Calculated properties

Crystal	Symmetry	System	Functional	Result	observed
Y2ScAlO6	P-6m2	at 6 GPa	WC	directionally averaged hole effective mass (harmonic mean) 1.370 m_0	-
α-quartz-type GaAsO₄	P3₁21, #152	under uniaxial strain of -2.4% in the [112̄0] direction	PBEsol	energy difference ΔE with respect to the unstrained lattice 1.161 meV atom⁻¹; uniaxial stress (tension positive) -0.878 GPa	-
cubic F7 Fe1 Li4	F4̄3m, #216	-	r2SCAN	magnetization M 0.42 μB/atom	-
Pb2AlBiO6	Fm-3m	at 4 GPa	revPBE	calculated E_gap 0.15 eV	-
hexagonal ordered Sn₀.₅Si₀.₅C	P6₃mc, #186	+1.5% [112̄0] uniaxial strain, lateral dimensions fixed	LDA	effective mass of electrons 0.36 m_0	-
InGaN2	R3m	-1% uniaxial strain along [0001]	PBEsol	energy difference ΔE with respect to the unstrained lattice 1.203 meV atom⁻¹; uniaxial stress (tension positive) -2.756 GPa	-
orthorhombic Ge1 Si5	Cmc2₁, #36	-	LDA	mean atomic volume 21.4 Å3/atom	-
rhombohedral ordered In₀.₅GaAl₀.₅O₃	R3, #146	-	PBE	unit-cell edge length a 5.123 Å; lattice parameter c 13.77 Å; crystallographic density D_x 6.004 g/cm3; ⟨d_NN⟩ 1.951 Å	-
tetragonal Cd2 S2 Se1 Zn1	I4̄m2, #119	biaxial ε_∥ = -1%, (001) plane	Stillinger-Weber (force field)	energy difference ΔE with respect to the unstrained lattice 1.680 meV atom⁻¹; mean in-plane normal stress in the tension-positive convention -1.141 GPa	-
Si	Ia-3	+2% biaxial strain in the (001) plane	RPBE	mean atomic volume 19.4 Å3/atom	unstrained Si (Ia-3): volume 18.26 Å³/atom (diffraction)
tetragonal Al1 As3 Ga2	I4̄m2, #119	-	AM05	incompressibility 68 GPa	-
tetragonal ordered Si₀.₅Sn₀.₅	I4̄m2, #119	-	PBE	N(E) within ~0.2 eV of E_F 0.418 states/eV per atom; average Fermi velocity 12.23 10⁵ m/s	-
L12 Au₃Ni	-	under 8 GPa	r2SCAN	average Fermi velocity 5.364 10⁵ m/s	-
fluorite-type NbH₂	-	-	PET-OMat-S (machine-learned potential)	v_L (polycrystal) 6.671 km/s; shear sound speed (polycrystalline) 3.366 km/s; Debye temperature (elastic) 561.8 K	-
Cd3Zn2S3Se2	R3m	-4.5% uniaxial strain along [1-100], other dimensions held	mBJ	effective mass of electrons 0.23 m_0	-
cubic Fe1 H6 Sn2	Fm3̄m, #225	-	MACE-MPA-0 (machine-learned potential)	lowest Γ-point phonon frequency excluding acoustic modes (imaginary reported as negative) -96.68 cm⁻¹	-